Computed values

SrMg2Zn2Ga2 in #166 | GGA-PBEsol | room-temperature resistivity 16.1 μΩ-cm
K4ZnSb2 in #166, -1% biaxial strain in the (10-10) plane | r²SCAN | computed minimum direct band gap 1.373 eV
C in Fd-3m, -3% biaxial strain in the (110) plane | DFT-LDA | orientationally averaged electronic relative permittivity εr,∞ 5.737 | n∞ (orientational average) 2.395 [lab value: unstrained C (diamond, Fd-3m): electronic permittivity = 5.85 (square of refractive index), refractive index = 2.4 (293 K)]
L11 PdPt in #166 | r²SCAN | formation energy -0.05 eV per atom
PdNiGe in #129 | r²SCAN | mean density of states in a window of roughly ±0.2 eV centred on EF 0.153 states/eV per atom | directionally averaged bare plasma frequency 3.404 eV | in-plane Drude plasma frequency 3.469 eV | Drude plasma frequency for light polarized along c 3.270 eV | (ρλ)_avg over directions 27.46 10⁻¹⁶ Ω m² | in-plane ρλ product 25.74 10⁻¹⁶ Ω m²
Ti4SiCN2 in #25 | r²SCAN | formation energy -0.91 eV per atom
SrCaS2O8 in #148 | r²SCAN | harmonic average of the effective mass of holes over crystal directions 2.826 m₀
KNa2P in #59, +1.5% biaxial strain in the (001) plane, other dimensions held | PET-OMAD-S (machine-learned potential) | lowest ω_opt(Γ) (< 0 if imaginary) 51.77 1/cm
magnesium selenide in #160 | mBJ | computed band-gap energy 4.06 eV [lab value: MgSe (zinc blende, F-43m): band gap = 4.05 eV (300 K)]
Cd2HgZn3S6 in P3m1 | Stillinger-Weber (force field) | arithmetic mean of the Voigt and Reuss shear moduli 34.29 GPa | VRH-averaged elastic modulus E 90.23 GPa | C11 135.5 GPa | C12 57.34 GPa | C13 54.24 GPa | C33 132.4 GPa
Rb2NaRhI4Br2 in #12 | HISS | computed minimum direct band gap 2.876 eV
ZnGa2SnN4 in #82 | MS2 | computed band-gap energy 0.74 eV
Ca2OS in #166 | LAK | harmonic average of the effective mass of holes over crystal directions 0.676 m₀
Ruddlesden-Popper strontium orthotitanate in #139, +1.5% biaxial strain in the (110) plane | PET-OMAD-S (machine-learned potential) | lowest ω_opt(Γ) (< 0 if imaginary) 96.79 1/cm | isotropic average of the lattice thermal conductivity tensor at 300 K 4.219 W m⁻¹ K⁻¹ | in-plane (⊥ c) lattice thermal conductivity at 300 K 4.947 W m⁻¹ K⁻¹ | phonon thermal conductivity along the c-axis at 300 K 2.763 W m⁻¹ K⁻¹ | isotropic average of the lattice thermal conductivity tensor at 300 K in the absence of isotopic disorder 4.229 W m⁻¹ K⁻¹ [lab value: Sr2TiO4 (I4/mmm): thermal conductivity = 2.9 W/(m K) (film, 200 nm, along c, 295 K, time-domain thermoreflectance)]
AlB2-type zirconium diboride | GGA-PBEsol | room-temperature resistivity 4.8 μΩ-cm [lab value: resistivity = 10 μΩ cm (AlB2-type hexagonal, ceramic, 300 K, four-probe ac resistivity)]
RuCu3Al4 in #65 | MACE-MPA-0 (machine-learned potential) | formation energy -0.38 eV per atom